{"formula": "ordered SnGe1.5Si0.5N4", "sg": "R3m", "case": "+1.5% [0001] uniaxial strain", "xc": "HSE", "computed smallest direct gap [eV]": 2.611}
{"formula": "Fr6H2BrCl3", "sg": "Cm", "xc": "PET-MAD-S 1.6+D3(BJ) (machine-learned potential)", "shear modulus (Hill average) [GPa]": 5.94, "Young's modulus (Hill average) [GPa]": 15.46, "highest zone-centre vibration of the computed cell [cm⁻¹]": 490.6, "energy of mixing from Fr3HCl2 and Fr3HBr2 in the P-3m1 structure [meV/atom]": 0.854, "Poisson's ratio (Hill average)": 0.302, "longitudinal speed of sound in a polycrystal [km/s]": 1.978}
{"formula": "Nb3Sb", "sg": "Pm-3n", "case": "at 8 GPa", "xc": "r²SCAN", "remark": "doubtful", "density of states within about 0.2 eV of the Fermi level [states/eV per atom]": 0.495}
{"formula": "PbSi3", "sg": "Fmm2", "xc": "GGA-PBEsol", "elastic Debye temperature [K]": 279.4}
{"formula": "Cd2MgS3", "sg": "I-4m2", "case": "+1.5% [001] uniaxial strain", "xc": "r²SCAN", "energy relative to the unstrained cell [meV/atom]": 0.434, "uniaxial stress, positive in tension [GPa]": 0.427}
{"formula": "Ga2MgSiN4", "sg": "I-42m", "case": "-1.5% equibiaxial strain in (001)", "xc": "r²SCAN", "remark": "without LO-TO splitting", "top optical phonon [cm-1]": 818}
{"formula": "MgCdSn2Bi4", "sg": "I-4", "xc": "r²SCAN", "remark": "without LO-TO splitting", "top optical phonon [cm-1]": 232}
{"formula": "ZrAg3NaSe4", "sg": "P-43m", "xc": "PET-OMAD-S (machine-learned potential)", "remark": "without LO-TO splitting", "top optical phonon [cm-1]": 272}
{"formula": "tetragonal zircon BiVO4", "sg": "I41/amd", "case": "+4.5% uniaxial strain along [001]", "xc": "revTPSS", "computed band gap [eV]": 2.47}
{"formula": "1T-HfSe2", "case": "at 1.5 gigapascals", "xc": "r2SCAN+D3(BJ)", "lattice constant a [Å]": 3.717, "lattice constant c [Å]": 6.030, "density [g/cm³]": 7.744, "mean distance to the nearest neighbour [Å]": 2.652, "shortest distance from Hf to its first shell of neighbours [Å]": 2.652, "longest distance from Hf to its first shell of neighbours [Å]": 2.652, "observed": "HfSe2 (P-3m1) at ambient pressure: density = 7.46 g/cm³; HfSe2 (hexagonal, P-3m1) at ambient pressure: a = 3.75 Å"}
{"formula": "Ti2P2TeSe", "sg": "Imm2", "xc": "PET-OMat-S (machine-learned potential)", "shear modulus (Hill average) [GPa]": 62.31, "Young's modulus (Hill average) [GPa]": 152.9, "Poisson's ratio (Hill average)": 0.227, "longitudinal speed of sound in a polycrystal [km/s]": 5.598, "transverse speed of sound in a polycrystal [km/s]": 3.328, "elastic Debye temperature [K]": 419.2}
{"formula": "L12 Ir3Ti", "xc": "TM", "volume [Å³/atom]": 14.2, "observed": "volume = 14.21 Å³/atom (diffraction)"}
{"formula": "InCuNO", "sg": "Pmc21", "xc": "MACE-MPA-0 (machine-learned potential)", "lowest optical phonon at the zone centre (negative if imaginary) [cm⁻¹]": 47.57}
{"formula": "Cu2ZrS3", "sg": "C2/m", "xc": "r2SCAN+D3(BJ)", "energy of formation [eV/atom]": -1.09}
{"formula": "BiCuRb2", "sg": "Cmcm", "xc": "HSE", "density [g/cm³]": 4.746, "mean distance to the nearest neighbour [Å]": 3.149, "lattice constant a [Å]": 11.30, "lattice constant b [Å]": 8.100, "lattice constant c [Å]": 6.783, "mean distance from the Cu site to its 2 nearest neighbours [Å]": 2.597}
{"formula": "Al2PSb", "sg": "P3m1", "case": "+3% biaxial strain in the (0001) plane", "xc": "HSE", "computed smallest direct gap [eV]": 0.713, "energy relative to the unstrained cell [meV/atom]": 19.92, "mean in-plane stress, positive in tension [GPa]": 4.149}